First-principles data

DFT (r2SCAN) run on SnGe₂Se₂Te [P3m1], (112̄0) facet, film thickness 6.2 Å finished: ionization potential (IP) = 5.01 eV
MS2 run on ordered GeS₀.₅Se₀.₅ [P2₁/m], two-dimensional crystal, thickness 1 layer finished: ionization potential (IP) = 4.75 eV [expt.: GeS0.5Se0.5 (alloy, Pnma): ionisation energy = 5.6 eV (XPS)]
HSE06@PBE run on wurtzite ZnTe [P63mc], (11-20) surface, 8.7 Å film finished: ionization potential (IP) = 5.87 eV [expt.: ZnTe (F-43m): ionisation energy = 5.79 eV]
HSE06@PBE run on aluminium chloride, neutral Vac_Al defect in a sheet, 32 atoms/cell finished: ionization potential (IP) = 8.40 eV
HSE06@PBE run on ordered Mg₀.₅Cd₀.₅S [P3m1], (112̄0) facet, film thickness 6.1 Å finished: ionization potential (IP) = 6.87 eV
DFT-PBEsol run on In₃As₂Sb [I4̄m2], (100) facet, film thickness 6.6 Å finished: ionization potential (IP) = 4.70 eV
PBE+D3 run on ordered Mg₀.₅Zn₀.₅O [P4/mmm], (110) facet, film thickness 4.2 Å finished: ionization potential (IP) = 4.70 eV
HSE06@PBE run on ordered ZnS₀.₅Te₀.₅ [P3m1], (112̄0) facet, film thickness 8.1 Å finished: ionization potential (IP) = 5.98 eV
PBE+D3(BJ) run on β-indium monoselenide, two-dimensional crystal, thickness 1 layer finished: ionization potential (IP) = 6.00 eV
DFT-PBEsol run on θ-Al2O3 [C2/m], (001) surface, 11.0 Å film finished: ionization potential (IP) = 6.70 eV
DFT (LDA) run on GeSi4C [Cm], (010) surface, 3.6 Å film finished: ionization potential (IP) = 5.26 eV
DFT-PBE run on 4H-zinc sulphide [P6₃mc], (101̄0) facet, film thickness 13.3 Å finished: ionization potential (IP) = 5.82 eV [expt.: ZnS (phase not stated): ionisation energy = 7.6 eV]
DFT-PBEsol run on ZrTiO4 [Pmma], (100) surface, 7.8 Å film finished: ionization potential (IP) = 6.72 eV
DFT (r2SCAN) run on rhombohedral molybdenum disulphide, two-dimensional crystal, thickness 1 layer finished: ionization potential (IP) = 6.10 eV [expt.: MoS2 (2H monolayer, P63/mmc): ionisation energy = 6.02 eV (monolayer, UPS)]
DFT (r2SCAN) run on LiAgTa₂Te₆ [C2/m], (010) facet, film thickness 7.3 Å finished: ionization potential (IP) = 5.04 eV
PBEsol+D3(BJ) run on antimony(III) telluride [Pnma], two-dimensional crystal, 2-layer slab finished: ionization potential (IP) = 4.67 eV
HSE06@PBE run on In₂AlAs₂Sb [Imm2], (010) facet, film thickness 8.6 Å finished: ionization potential (IP) = 4.97 eV
DFT (LDA) run on ordered PbS₀.₅Se₀.₅ [R3̄m], (112̄0) facet, film thickness 8.6 Å finished: ionization potential (IP) = 4.94 eV
rev-vdW-DF2 run on Sb₃GaSe₄Te₂ [Cm], two-dimensional crystal, thickness 1 layer (remark: doubtful) finished: ionization potential (IP) = 5.06 eV
DFT (LDA) run on zinc-blende aluminum phosphide [F4̄3m], (110) facet, film thickness 9.7 Å finished: ionization potential (IP) = 5.86 eV
PBE0@PBE run on δ-GaSe [P63mc], sheet, 4 layers finished: ionization potential (IP) = 5.95 eV [expt.: GaSe (phase not stated): ionisation energy = 5.4 eV]
WC run on ordered In₀.₆Al₀.₄P₀.₆As₀.₄ [R3m], (112̄0) facet, film thickness 4.1 Å finished: ionization potential (IP) = 5.44 eV
PBE+D3(BJ) run on BiSb₃Se₃Te₃ [Cm], two-dimensional crystal, 2-layer slab (remark: doubtful) finished: ionization potential (IP) = 4.67 eV
HSE06@PBE run on alpha-germanium selenide, two-dimensional crystal, 4-layer slab finished: ionization potential (IP) = 4.83 eV [expt.: GeSe (orthorhombic (GeS-type, Pnma)): ionisation energy = 5.47 eV (photoemission)]
rSCAN run on Sr3P4 [Fdd2], (010) surface, 8.6 Å film finished: ionization potential (IP) = 3.31 eV
rSCAN run on zinc-blende tin carbide, (110) facet, 8.9 Å slab, dangling bonds saturated with H finished: ionization potential (IP) = 4.70 eV
HSEsol run on Ga3SbAs2 [P3m1], (11-20) surface, 4.2 Å film finished: ionization potential (IP) = 5.55 eV
rSCAN run on ordered Na₀.₅Li₂.₅P [P3m1], (112̄0) facet, film thickness 10.8 Å finished: ionization potential (IP) = 3.60 eV
vdW-DF-cx run on beta-Si3N4 [P63/m], (0001) surface, 4.4 Å film finished: ionization potential (IP) = 5.86 eV
hybrid DFT (HSE06) run on YScInN₃ [Imm2], (010) facet, film thickness 9.5 Å finished: ionization potential (IP) = 4.33 eV
optB88-vdW run on Ti₅Te₄ [I4/m], (001) facet, film thickness 3.7 Å finished: ionization potential (IP) = 4.14 eV
HSE06@PBE run on BiSbSeTe₂ [C2/m], two-dimensional crystal, thickness 1 layer finished: ionization potential (IP) = 5.31 eV